Simulation summary

Calculations on Al<sub>2</sub>BLuOs<sub>2</sub> [P4/mmm, No. 123] with hybrid DFT (HSE06) (remark: without LO-TO splitting) yield an ω<sub>max</sub>(Γ) of 652 cm-1.
Calculations on ordered In<sub>1.5</sub>Ga<sub>0.5</sub>S<sub>1.5</sub>Se<sub>1.5</sub> [R3, No. 146] (biaxially strained by -3% in the (0001) plane) with SOGGA (remark: without LO-TO splitting) yield an ω<sub>max</sub>(Γ) of 307 cm-1.
Calculations on CuGe<sub>3</sub>NiO<sub>8</sub> [Cm, No. 8] (biaxially strained by -2.25% in the (100) plane) with DFT (r2SCAN) (remark: without LO-TO splitting) yield an ω<sub>max</sub>(Γ) of 767 cm-1.
Calculations on ordered Cd<sub>0.75</sub>Zn<sub>0.25</sub>O [Pm, No. 6] with SOGGA11 (remark: doubtful: the differences between the cells may be largely numerical noise or rounding; without LO-TO splitting) yield an ω<sub>max</sub>(Γ) of 451 cm-1.
With DFT (r2SCAN), we obtain for SnZr<sub>2</sub> [Cmmm, No. 65] (remark: without LO-TO splitting) an ω<sub>max</sub>(Γ) of 214 cm-1.
With MACE-MPA-0 (machine-learned potential), we obtain for GaPdY<sub>2</sub> [Amm2, No. 38] (remark: without LO-TO splitting) an ω<sub>max</sub>(Γ) of 163 cm-1.
As measured, Si0.75Ge0.25 (diamond-type random alloy, Fd-3m) has a highest zone-centre phonon of 502 cm⁻¹ (film, 300 K, Raman scattering). Calculations on GeSi3 [P3m1] (at 2 GPa) with DFT (r2SCAN) (remark: without LO-TO splitting) yield an ω<sub>max</sub>(Γ) of 510 cm-1.
Calculations on Al<sub>2</sub>As<sub>2</sub>GaP [Imm2, No. 44] with DFT (r2SCAN) (remark: without LO-TO splitting) yield an ω<sub>max</sub>(Γ) of 430 cm-1.
With DFT (PBEsol), we obtain for BaRb<sub>2</sub>S<sub>4</sub>Th [P2/m, No. 10] (remark: without LO-TO splitting) an ω<sub>max</sub>(Γ) of 277 cm-1.
Calculations on ZrAuAl [P63/mmc] (+3% uniaxial strain along [11-20]) with HSEsol (remark: without LO-TO splitting) yield an ω<sub>max</sub>(Γ) of 333 cm-1.
Calculations on CsCu<sub>3</sub>S<sub>2</sub> [C2/m, No. 12] with hybrid DFT (HSE06) (remark: without LO-TO splitting) yield an ω<sub>max</sub>(Γ) of 313 cm-1.
With DFT (PBEsol), we obtain for Mg<sub>2</sub>S<sub>7</sub>Zn<sub>5</sub> [R3m, No. 160] (remark: without LO-TO splitting) an ω<sub>max</sub>(Γ) of 406 cm-1.